Simulation summary

Calculations on a (100)-oriented Cs3BrI2 surface (space group Cmmm, #65) (film thickness 12.6 Å) with PW91 (remark: doubtful: it includes the strain energy of another functional's geometry) yield a surface energy of 0.1 J/m2.
Calculations on a (10-10)-oriented wurtzite BeO surface (film thickness 11.7 Å) with GGA-PBEsol yield a surface energy of 1.5 J/m2.
Calculations on a (001)-oriented ZrTiO4 surface (space group C2/m, #12) (film thickness 19.4 Å) with GGA-PBEsol yield a surface energy of 1.2 J/m2.
Calculations on the (100) surface of TaTiSi2 (space group Cmmm) (10.5 Å film) with LDA yield a calculated band gap of 0.0 eV.
Calculations on oxygen at the nitrogen position (O_N) in Cs3Y3N2 (space group P-62m, #189) (1 out of 6) with GGA-PBE yield a density of states within about 0.4 eV of the Fermi level of 1.043 states/eV per atom.
With LDA, we obtain for niobium at the tantalum position (Nb_Ta) in TaMoC2 (space group P-6m2, #187) (1 out of 9) a density of states within about 0.4 eV of the Fermi level of 0.478 states/eV per atom.
Calculations on a sheet of CdI2-type MgI2 (space group P-3m1) (3 layers) with HSE06@PBE yield a calculated smallest direct gap of 4.866 eV.
With r²SCAN, we obtain for ZrTi4N5 (space group Immm, #71) a density of states within about 0.2 eV of the Fermi level of 0.403 states/eV per atom.
Calculations on a (10-10)-oriented HfZr2N3 surface (space group P-3m1, #164) (film thickness 8.3 Å) with PET-MAD-S 1.6 (machine-learned potential) yield a surface energy of 2.6 J/m2.
With WC, we obtain for a (100)-oriented Ti2SiGe surface (space group C2/m, #12) (film thickness 11.1 Å) a density of states within about 0.2 eV of the Fermi level of 0.599 states/eV per atom.
With r²SCAN, we obtain for an ultrathin sheet of ZrSe3 (space group P2_1/m, #11) (number of layers: 1) an electron affinity of 5.0 eV.
With GGA-PBE, we obtain for a neutral antimony-on-indium antisite (Sb_In) (site 3 of 4) in In4P3Sb (space group P3m1, #156) (pure-element reservoirs, 32-atom supercell) a formation energy of 1.6 eV.
Calculations on CaNiGeH (space group P4/nmm) with PET-OMat-S (machine-learned potential) yield a formation energy of -0.5 eV/atom.
With PW91, we obtain for a neutral Sc interstitial in CdScInO4 (space group R3m) (28-atom cell, from the pure elements) (remark: doubtful: it includes the strain energy of another functional's geometry) a formation energy of -1.8 eV.
Calculations on TiVGeSi3 (space group C2, #5) with GGA-PBE yield a lattice constant a of 4.759 Å, a lattice constant b of 8.243 Å, a lattice constant c of 4.882 Å, a density of 5.076 g/cm³, a mean distance to the nearest neighbour of 2.528 Å and a β of the conventional cell of 119.1 °.
Calculations on a (110)-oriented NiW surface (space group P4/mmm, #123) (film thickness 7.5 Å) with GGA-PBE yield a work function of 4.4 eV.
With r²SCAN, we obtain for cobalt at the iron position (Co_Fe) in tetragonal Fe2B (space group I4/mcm, #140) (1 out of 16) a substitution energy of 0.0 eV.
With LDA, we obtain for a neutral nitrogen vacancy (V_N) (next to 3 Ta and 3 W) in TiTaWN3 (space group P3m1, #156) (24 atoms/cell) a density of states within about 0.4 eV of the Fermi level of 0.487 states/eV per atom.
Calculations on Ca3SSe2 (space group P-6m2, #187) with PET-OMat-S (machine-learned potential) (remark: without LO-TO splitting) yield a highest zone-center phonon frequency of 280 cm-1.
As measured, SiC (F-43m) has a band gap of 2.3 eV (β, sphalerite, 298 K). Calculations on 3C-SiC with HSE yield a calculated band gap of 2.3 eV.
With GGA-PBE, we obtain for a neutral Li-on-Zn antisite in Li3Zn2SbO6 (space group C2/m) (36-atom cell) a mean outward shift of the defect site's first shell of neighbours of 0.030 Å and a largest shift of a host atom of 0.164 Å.
With GGA-PBEsol, we obtain for a (100)-oriented TiBrCl surface (space group P4/nmm, #129) (film thickness 4.6 Å) (remark: doubtful: it includes the strain energy of another functional's geometry) a surface energy of 0.3 J/m2.
Experiment gives bulk Ta2O5 (Amm2) a band gap of 4.0 eV (powder, diffuse reflectance). With HSE06@PBE, we obtain for a (100)-oriented Ta2O5 surface (space group Cmmm, #65) (film thickness 7.7 Å) a calculated smallest direct gap of 5.130 eV.
With GGA-PBE, we obtain for a (11-20)-oriented CoCu surface (space group P-6m2, #187) (film thickness 8.6 Å) a density of states within about 0.2 eV of the Fermi level of 1.003 states/eV per atom, a spin polarisation near the Fermi level of -68.57 % and a largest spin moment on one atom of 1.790 μB.